Simulation summary

Task: estimate the optB86b-vdW result for Cu$_{2}$SnTe$_{3}$ in No. 44 (at 4.5 gigapascals).
Answer: DOS near E$_{F}$ (about ±0.2 eV) 0.106 states/eV per atom

Q: What does PET-OMat-S (machine-learned potential) give for Cd$_{2}$SSe in No. 160 ((0001)-plane biaxial strain: +1.5%)?
A: The E$_{strain}$ is 3.278 meV per atom and the average in-plane stress (σ$_{xx}$ + σ$_{yy}$)/2 (tensile > 0) is 1.236 GPa.

Task: estimate the PET-OMat-S (machine-learned potential) result for YCoNi$_{3}$Sn in No. 10.
Answer: polycrystalline shear wave velocity 2.752 km s⁻¹ and θ$_{D}$ from elastic constants 369.7 K

Task: estimate the LDA result for Ca$_{3}$Zn$_{5}$O$_{8}$ in No. 156.
Answer: calculated electronic band gap 1.08 eV

Q: What does vdW-DF3-opt2 give for GaAl$_{6}$P$_{7}$ in No. 160?
A: The effective mass of electrons is 0.34 m_e.

Q: What does rVV10 give for Se$_{4}$O$_{9}$ in No. 148 ((0001)-plane biaxial strain: -1%)?
A: The cell volume per atom is 12.8 Å^3/atom.

Task: estimate the PBEsol result for In3Ga2P2Sb3 in R3m (+1% uniaxial strain along [0001], other dimensions held).
Answer: frequency of the lowest Γ-point optical mode (negative values denote imaginary frequencies) 27.13 cm^-1

Task: estimate the PBEsol result for zinc-blende GaN in F-43m (remark: without LO-TO splitting).
Answer: highest optical phonon frequency at Γ 534 cm^-1
Experiment gives it a highest zone-centre phonon of 552 cm⁻¹.

Q: What does r2SCAN give for Zn$_{5}$NiO$_{6}$ in No. 12 ([100], [010] shear strain component = +3%)?
A: The calculated electronic band gap is 1.36 eV.

Task: estimate the HSE06 result for L10 NiFe in P4/mmm (+2.4% shear strain between [001] and [100]) (remark: doubtful: it relaxed to a cell whose proportions differ from the given one's by over 8%).
Answer: frequency of the lowest Γ-point optical mode (negative values denote imaginary frequencies) 217.1 cm^-1

Task: estimate the r2SCAN result for Zn2Ge2Bi3As in C2.
Answer: cell volume per atom 29.1 Å^3/atom

Q: What does r2SCAN0 give for BaMgTe$_{2}$ in No. 166?
A: The calculated smallest valence-to-conduction band gap at the same k-point is 3.518 eV.

Task: estimate the HSE06 result for ScNb$_{3}$Zr$_{2}$ in No. 189.
Answer: DOS near E$_{F}$ (about ±0.2 eV) 0.852 states/eV per atom

Q: What does r2SCAN give for Ga$_{4}$NSb$_{2}$As in No. 121?
A: The highest zone-center phonon frequency of the computed cell is 503.6 cm^-1.

Q: What does TASK give for Cd$_{3}$ZnTeS$_{3}$ in No. 25 (remark: doubtful)?
A: The hole effective mass (harmonic mean over directions) is 0.392 m_e.

Q: What does r2SCAN+D3(BJ) give for GaS in No. 12?
A: The calculated electronic band gap is 2.26 eV.
In experiments on GaS (phase not stated), the band gap is 2.5 eV (indirect, bulk).